Simulation summary

1. Mn₃HgSeSTe₂ [P3m1]: MACE-MPA-0 (machine-learned potential) softest optical mode frequency at q = 0 (negative if unstable) 23.96 cm-1
2. In₂AlN₃ [I4̄m2]: PET-OMat-S (machine-learned potential) softest optical mode frequency at q = 0 (negative if unstable) 102.9 cm-1
3. RuB4 [Pnnm]: WC ΔEf -0.06 eV atom⁻¹
4. ordered W₀.₄Mo₀.₆N [P6̄m2], uniaxial strain ∥ [0001]: +2.4%: GGA-PBE mean atomic volume 10.4 Å^3/atom
5. WVO₄ [P4̄2₁m]: MACE-MPA-0 (machine-learned potential) (remark: doubtful: it relaxed to a cell whose proportions differ from the given one's by over 8%) bulk modulus B0 183 GPa
6. Hf₃VCN₃ [I4mm], in the Hf₃ZrCN₃ lattice: GGA-PBE average nearest-neighbour interatomic distance 2.223 Å, average nearest-neighbor distance at the 6-coordinate V site 2.307 Å
7. zinc-blende BP: WC relative energy vs. the wurtzite polymorph -10.35 meV per atom
8. BN, free-standing 2D crystal: HSE E_vac − E_CBM 0.95 eV
9. KSrCO3F [P-6m2], +3% biaxial strain in the (11-20) plane, other dimensions held: GGA-PBE (remark: without LO-TO splitting) highest optical phonon frequency at Γ 1394 cm-1
10. Cd2SeTe [P-4m2]: r²SCAN theoretical VBM–CBM gap 0.97 eV
11. ZrTaSiGe [Pmmm], at 12 GPa: GGA-PBE mean atomic volume 16.3 Å^3/atom
12. rock-salt PbTe [Fm-3m], +1.2% uniaxial strain along [001]: LDA (remark: without LO-TO splitting) highest optical phonon frequency at Γ 47 cm-1 [experimental value: unstrained PbTe (rocksalt, Fm-3m): highest zone-centre phonon = 25.81 cm⁻¹ (single crystal, 100 K, inelastic neutron scattering)]
13. FeSi-type RuSi [P213], -0.75% biaxial strain in the (001) plane: GGA-PBE mean atomic volume 13.2 Å^3/atom
14. ordered Sn₀.₁Si₀.₄Ge₀.₅ [R3m], -0.75% biaxial strain parallel to (0001): GFN1-xTB (tight binding) mean density of states in a window of roughly ±0.2 eV centred on EF 0.060 states/eV per atom, strain-induced change in total energy 1.314 meV per atom, avg. in-plane stress (+ = tension) -1.060 GPa
15. β-Sn [I41/amd], -1.6% uniaxial strain along [110]: MS2 theoretical VBM–CBM gap 0.00 eV [experimental value: unstrained Sn (I41/amd): band gap = 0 eV (a metal, no gap)]
16. rutile NiF2 [P42/mnm]: r²SCAN longitudinal sound velocity vl (polycrystalline) 6.202 km/s, speed of sound (shear waves, polycrystal) 2.963 km/s, Debye characteristic temperature from elastic data 446.0 K [experimental value: longitudinal speed of sound = 6.147 km/s (rutile, 300 K, isotropic Hill average from single-crystal elastic constants, ultrasonic pulse), transverse speed of sound = 3.088 km/s (rutile, 300 K, isotropic Hill average from single-crystal elastic constants, ultrasonic pulse), Debye temperature = 459 K (single crystal, from elastic constants)]